Calculated properties

compound & symmetry & case & theory & result & lab value \\
\hline
Cs$_{2}$SnH$_{6}$ & P$\bar{3}$m1 & - & MACE-MPA-0 (machine-learned potential) & Voigt–Reuss–Hill shear modulus 5.63 GPa; modulus of elasticity (Hill average) 14.95 GPa; elastic stiffness coefficient c$_{11}$ 28.76 GPa; elastic stiffness coefficient c$_{12}$ 12.17 GPa; elastic stiffness coefficient c$_{13}$ 8.88 GPa; elastic stiffness coefficient c$_{33}$ 17.95 GPa & - \\
BaB$_{2}$HfO$_{6}$ & R$\bar{3}$ & +2% [11$\bar{2}$0] uniaxial strain, lateral dimensions fixed & hybrid DFT (HSE06) & average nearest-neighbour interatomic distance 1.586 Å; shortest B–neighbor distance in the first coordination shell 1.370 Å; maximum first-shell bond length around boron 1.375 Å & - \\
orpiment (arsenious sulfide) & P2$_{1}$/c & - & r2SCAN+D3(BJ) & unit-cell parameter a 4.290 Å; lattice parameter b 9.626 Å; length of lattice vector c 12.18 Å; ρ$_{calc}$ 3.460 g cm⁻³; average nearest-neighbour interatomic distance 2.266 Å; β (conventional cell) 110.1 degrees & a = 4.22, b = 9.57, c = 11.46 Å (monoclinic layered orpiment, powder XRD, on the paper's own axes), density 3.4 g/cm³ (orpiment) \\
Mg$_{4}$AuCu$_{3}$ & P4/mmm & - & r2SCAN+SOC & formation energy from the elements -0.2 eV/atom & - \\